Calculated properties

crystal; symmetry; case; theory; remark; calculated electronic band gap [eV]; expt.
hexagonal AlTi2; P63/mmc; -; PBEsol+DMFT; -; 0.00; -
tetragonal AgN2P; I-42d; external pressure of 16 GPa; ωB97X; -; 8.89; -
cubic HfLiPtTl; F-43m; -; LDA; -; 1.10; -
monoclinic CdGaSe2Te2Tl; C2; -; r2SCAN50+SOC; -; 3.05; -
tetragonal CuFSrTe; P4/nmm; under uniaxial strain of -1.2% in the [100] direction; r2SCANh; -; 2.50; -
tetragonal Ba2FO3Sc; P4/nmm; -; r2SCAN+D3(BJ); -; 3.96; -
orthorhombic ordered AlAs0.75Sb0.25; Pmm2; biaxially strained by +1% in the (001) plane, cell otherwise fixed; r2SCAN; -; 1.19; -
trigonal AlIn2N3; P-3m1; -; GLLB-SC; -; 2.07; -
orthorhombic Br3CsCuFr3; Amm2; -; r2SCAN; -; 2.49; -
tetragonal AuLaSb2; P4/nmm; -; mBEEF; -; 0.00; band gap = 0 eV (a metal, no gap)
hexagonal ordered GaTe0.5Se0.5; P-6m2; under uniaxial strain of -2.4% in the [11-20] direction; DD-r2SCANH+SOC; -; 1.25; GaTe0.5Se0.5 (alloy, monoclinic, C2/m): band gap = 1.8 eV (nanostructure, photoluminescence)
Li3LaSb2; P-3m1; -; TASK; -; 0.85; -
tetragonal Ag2Au4CdZn; I4/mmm; uniaxial strain ∥ [110]: +3%, transverse dimensions constant; SCAN+rVV10; -; 0.00; -
rhombohedral Hg2Pb4SnTe7; R3m; -; PBEsol; -; 0.00; -
tetragonal Cd4Se5Sn; I-4; -; HSE06; -; 1.90; -
Ca2BiI; R-3m; -; optB88-vdW; -; 1.07; -
rhombohedral F6FeK; R-3m; -; PBEsol; -; 1.58; -
Mo2RuCu; Fm-3m; -; r2SCAN+rVV10; -; 0.00; -
trigonal O6Pd2Zr; P-31m; under uniaxial strain of -0.5% in the [1-100] direction; ωB97X; doubtful: the k-points may have missed a band edge, or a crossing of bands; 7.71; -
rhombohedral ordered Sn0.5Ge0.5; R-3m; under biaxial strain of +2% in the (0001) plane; LDA; -; 0.00; -
tetragonal Al2Ni; I4/mcm; -; PBEsol; -; 0.00; -
Ga2S2Se; Cc; -; HSE06; -; 2.85; -
rhombohedral ordered Ga0.25Al0.75N; R3m; under biaxial strain of -2% in the (0001) plane; HSE06; -; 4.05; Ga0.25Al0.75N (alloy, wurtzite, P63mc): band gap = 5.25 eV (film, 300 K, deep-UV photoluminescence)
monoclinic ordered Hf0.5Ti0.5Ge; P2/m; -; HSE06; -; 0.00; -